Calculated properties

When chalcopyrite LiInTe2 in I-42d is calculated with HSE, the theoretical minimum direct band gap is 2.32 eV. When LiInTe2 (I-42d) is measured, the band gap is 1.46 eV (chalcopyrite).

When perovskite ScPrO3 is calculated with HSE (remark: 4f levels left out), the theoretical minimum direct band gap is 6.11 eV. When it is measured, the band gap is 4.74 eV.

We ran HSE on tetragonal Zn2GeS4 in No. 82 and found that its theoretical minimum direct band gap is 3.11 eV and its theoretical energy gap including spin-orbit interaction is 3.08 eV.

We ran r²SCAN on orthorhombic InMg2SbN4 in No. 31 and found that its theoretical minimum direct band gap is 1.54 eV.

We ran HSE on monoclinic AgErBaS3 in No. 12 (remark: 4f levels left out) and found that its theoretical minimum direct band gap is 1.92 eV.

When monoclinic MgAg2SiSe3S in No. 8 is calculated with HSE, the theoretical minimum direct band gap is 1.99 eV.

When Ca3GaN3 in P63/m is calculated with HSE, the theoretical minimum direct band gap is 2.14 eV and the theoretical energy gap including spin-orbit interaction is 1.86 eV.

We ran HSE on tetragonal SnBeAg2Te4 in No. 82 and found that its theoretical minimum direct band gap is 1.19 eV.

We ran HSE on K4Ti2(O2)2F8·H2O in C2/c and found that its theoretical minimum direct band gap is 4.67 eV.

When orthorhombic SnScCuS3 in No. 36 is calculated with HSE, the theoretical minimum direct band gap is 2.20 eV, the theoretical energy gap including spin-orbit interaction is 2.00 eV, the theoretical density is 4.36 g/cm³ and the formation energy with respect to competing phases is 33 meV/atom.

When Sr3Co(CN)3 in P63/m is calculated with HSE, the theoretical minimum direct band gap is 2.03 eV.

When orthorhombic VAgK2Se4 in No. 70 is calculated with HSE, the theoretical minimum direct band gap is 2.02 eV.

We ran HSE on rhombohedral Zn2Ag3SbO6 in No. 167 and found that its theoretical minimum direct band gap is 1.82 eV.

When monoclinic Mo2ZnO7 in No. 4 is calculated with HSE, the theoretical minimum direct band gap is 4.86 eV.

When trigonal Sn4Na2O9 in No. 165 is calculated with r²SCAN, the theoretical minimum direct band gap is 2.45 eV.

When cordylite (NaBaCe2C4O12F) is calculated with r2SCAN+U, the theoretical minimum direct band gap is 1.94 eV.

We ran HSE on orthorhombic TiLi2TeO6 in No. 34 and found that its theoretical minimum direct band gap is 4.33 eV, its theoretical energy gap including spin-orbit interaction is 4.34 eV, its theoretical density is 4.55 g/cm³ and its formation energy with respect to competing phases is -8 meV/atom. When it is measured, the band gap is 3.67 eV.

When orthorhombic CaAlO4B in No. 66 (spin polarization neglected) is calculated with r²SCAN, the theoretical minimum direct band gap is 5.19 eV.

When Bi2Te3 in R-3m is calculated with HSE06+D3, the theoretical minimum direct band gap is 0.63 eV, the theoretical density is 8.21 g/cm³ and the formation energy with respect to competing phases is -64 meV/atom. When it is measured, the smallest direct gap is 0.18 eV and the density is 7.7 g/cm³ (rhombohedral, 293 K).

When spinel Rh2MgO4 is calculated with HSE, the theoretical minimum direct band gap is 3.10 eV.

We ran r2SCANh on orthorhombic TaLu3O7 in No. 20 and found that its theoretical minimum direct band gap is 4.93 eV, its theoretical energy gap including spin-orbit interaction is 4.71 eV, its theoretical density is 9.71 g/cm³ and its formation energy with respect to competing phases is 11 meV/atom.

We ran r²SCAN on tetragonal Ag2BaF4 in No. 88 and found that its theoretical minimum direct band gap is 2.07 eV.

We ran HSE on trigonal In2Mg2SeS4 in No. 164 and found that its theoretical minimum direct band gap is 1.23 eV.

When tetragonal ZrSiO4 in No. 141 is calculated with r2SCAN+rVV10, the theoretical minimum direct band gap is 5.51 eV.